DFT results

Crystal & Symmetry & Case & Functional & Remark & Result & lab value \\
\hline
orthorhombic CsI3 & Pnma, #62 & (001) surface plane, 5.2 Å film & hybrid DFT (HSE06) & - & computed band gap 3.03 eV & bulk CsI3 (Pnma): band gap = 1.79 eV (single crystal) \\
TiCu & - & (001) surface slab, about 12 Å thick, with W for the outermost Ti & DFT-PBE & - & density of states within about 0.2 eV of the Fermi level 0.924 states/eV per atom & - \\
trigonal ScTaSe2Te2 & P3m1, #156 & - & r²SCAN+rVV10 & - & density of states within about 0.4 eV of the Fermi level 0.498 states/eV per atom & - \\
PbCdI4 & P2/m & sheet, 2 layers & DFT (LDA) & - & electron affinity 4.32 eV & - \\
ZrSe2 & P21/c & Nb substituting for Zr, 25% Nb & revTPSS & - & net spin moment of the cell 0.969 μB; largest spin moment on one atom 0.630 μB & - \\
monoclinic Ni2GeSi & P2_1/m, #11 & (010) surface plane, 6.8 Å film & DFT-PBEsol & - & density of states within about 0.2 eV of the Fermi level 0.431 states/eV per atom & - \\
tetragonal Fe5Co2PtNi2 & P4mm, #99 & - & vdW-DF2 & doubtful: it includes the strain energy of another functional's geometry & formation energy 0.04 eV per atom & - \\
SnCdTe2 & R-3m & (11-20) surface, 8.7 Å film & WC & - & electron affinity 4.29 eV & - \\
Cd2HgS2Te & P3m1 & (11-20) surface, 8.6 Å film & DFT-PBEsol & - & electron affinity 4.27 eV & - \\
rhombohedral CuHFCl & R3m, #160 & - & r²SCAN+D3(BJ)-ATM & - & volume 16.9 Å³ per atom & - \\
4H-SiC & - & - & HSE06@PBE & - & computed smallest direct gap 4.395 eV & SiC (cubic, F-43m): smallest direct gap = 6.0 eV (300 K) \\
trigonal Hf4TeSe6S & P3m1, #156 & - & DFT (LDA) & doubtful: it includes the strain energy of another functional's geometry & energy of mixing from Hf2Se3S and Hf2TeSe3 in the P-3m1 structure -0.171 meV/atom & - \\
tetragonal Li4SrPb3N4 & I-42m, #121 & - & vdW-DF-C09 & doubtful: the cell and its end members may not have kept one structure & energy of mixing from LiSrN and LiPbN in the P42/mmc structure -6.862 meV/atom & - \\
trigonal GaAl2P3 & P3m1, #156 & (11-20) surface plane, 5.8 Å film & revPBE & - & ionization energy 5.40 eV & - \\
zinc-blende CdS & F-43m, #216 & (110) surface plane, 14.4 Å film & DFT (LDA) & - & electron affinity 4.48 eV & CdS (P63mc): electron affinity = 4.8 eV (single crystal, photoemission) \\
monoclinic YSc4Al2InN8 & Pm, #6 & - & r²SCAN+rVV10 & doubtful: it includes the strain energy of another functional's geometry & energy of mixing from YSc4In3N8 and YSc4Al3N8 in the Pm structure 9.947 meV/atom & - \\
FeB-type TiSi & Pnma, #62 & - & BLYP & - & volume 15.7 Å³ per atom & - \\
rhombohedral CuAlTe2 & R3m, #160 & - & DFT (LDA) & - & density of states within about 0.4 eV of the Fermi level 0.134 states/eV per atom & - \\
rhombohedral Hf2Ti2C3N & R3m, #160 & - & DFT (r2SCAN) & - & density of states within about 0.4 eV of the Fermi level 0.176 states/eV per atom & - \\
monoclinic Ir2SbAsS2 & P2_1, #4 & (001) surface plane, 11.8 Å film & PBE0@PBE & - & computed band gap 1.62 eV & - \\
rhombohedral TiW4 & R-3m, #166 & (0001) surface plane, 13.8 Å film & PET-OMat-S (machine-learned potential) & - & surface energy 3.32 J/m² & - \\
monoclinic Al6P2As3Sb & Cm, #8 & - & DFT-PBEsol & - & electron effective mass 0.32 electron masses & - \\
orthorhombic LaMnSi2 & Cmcm, #63 & (001) surface plane, 8.1 Å film & DFT-PBE & - & work function 3.59 eV & - \\
IrPt3Si4 & Pm & - & DFT (r2SCAN) & - & density of states within about 0.4 eV of the Fermi level 0.215 states/eV per atom & - \\
CoNi3Si8 & Pmmm & - & DFT (LDA) & - & density of states within about 0.4 eV of the Fermi level 0.211 states/eV per atom & - \\
orthorhombic PtPdSi2 & Pmn2_1, #31 & (010) surface plane, 16.7 Å film & DFT (r2SCAN) & - & density of states within about 0.2 eV of the Fermi level 0.342 states/eV per atom & - \\
monoclinic Sc2GaAl3N6 & C2/m, #12 & - & DFT-PBE & - & volume 9.8 Å³ per atom & - \\
tetragonal ScAlN2 & I4_1/amd, #141 & (001) surface plane, 6.3 Å film & DFT-PBEsol & - & electron affinity 2.41 eV & - \\
trigonal GeSSe & P3m1, #156 & neutral S interstitial, 24-atom cell, from the pure elements & DFT (LDA) & doubtful: it includes the strain energy of another functional's geometry & formation energy 0.35 eV & - \\
VS2 & P-3m1 & - & PBE+D3(BJ) & - & volume 16.0 Å³ per atom & - \\
MgTi2O4 & Cmcm & - & DFT-PBEsol & doubtful: it includes the strain energy of another functional's geometry & formation energy -2.93 eV per atom & - \\
tetragonal CuIn2O4 & I4_1/amd, #141 & - & DFT-PBEsol & - & lattice constant a 6.301 Å; lattice constant c 8.916 Å & - \\